DFT results

| crystal | space group | system | expt. | method | remark | calculated band gap [eV] |
|---|---|---|---|---|---|---|
| Zn2Cd2SSe3 | P-42_1m, No. 113 | - | - | B3PW91 | - | 2.2 |
| BN | F-43m | +3.6% shear strain between [110] and [001] | unstrained BN (cubic, F-43m): band gap 6.36 eV | revTPSS | - | 4.2 |
| rock-salt TaC | - | (111)-plane biaxial strain: -3.6% | - | HSE12 | - | 0.0 |
| BSe | R-3m, No. 166 | at 3 GPa | - | HSE03 | - | 2.1 |
| Ti4RuAu | P4/mmm | +3.6% uniaxial strain along [001] | - | SCAN | - | 0.0 |
| CH4P2Te | P2_12_12, No. 18 | at 0.5 GPa | - | HSE06+D3 | - | 1.0 |
| Ti3Si4C7 | R3m, No. 160 | - | - | HSE06 | - | 1.5 |
| AlGeTe3 | P-31m, No. 162 | - | - | HSE06 | - | 1.7 |
| Mg2GdAg | I4/mmm, No. 139 | at 3 GPa | - | PBEsol | - | 0.0 |
| In3Sb2As | I-4m2 | - | - | PBEsol | - | 0.0 |
| Ca4Mg4Si3Ge | I4mm, No. 107 | (001)-plane biaxial strain: +1% | - | r²SCAN | - | 0.3 |
| Ir2In5 | C2/c, No. 15 | - | - | OFR2 | - | 0.0 |
| Ga2AlP3 | Cm, No. 8 | (010)-plane biaxial strain: +2% | - | r²SCAN | - | 1.6 |
| In4BNP4 | R3m, No. 160 | -3.6% uniaxial deformation along [0001] | - | N12 | - | 0.0 |
| Ca3HfTiO7 | I4mm, No. 107 | at 16 GPa | - | HSE06 | - | 3.5 |
| MgLaZn2In | F222, No. 22 | F222 site ordering | - | r²SCAN | - | 0.0 |
| GeH3F2NOS | P-1 | at 0.5 GPa | - | TASK | - | 7.4 |
| Au2CdSiSe4 | I-42m | - | - | optB86b-vdW+U | - | 0.0 |
| BaPb3 | R-3m, No. 166 | +1.5% uniaxial deformation along [0001] | unstrained BaPb3 (R-3m): band gap 0 eV (a metal, no gap) | PBEsol | - | 0.0 |
| Sr2NiSeO6 | I4/m | - | - | HSE06 | not the ground state | 2.6 |
| Sr4Cu6AlGa | Fmm2, No. 42 | - | - | HSE06 | - | 0.0 |
| InBPSb | P3m1, No. 156 | - | - | PBEsol+D3 | - | 0.2 |
| NdRh2Cd | Pmma, No. 51 | - | - | WC | - | 0.0 |
| Se3Te2 | Cc | +1.2% biaxial strain in the (001) plane | Te0.4Se0.6 (alloy, P3121): band gap 1.25 eV (film, transmittance and reflectance) | HSE06+D3(BJ) | - | 1.5 |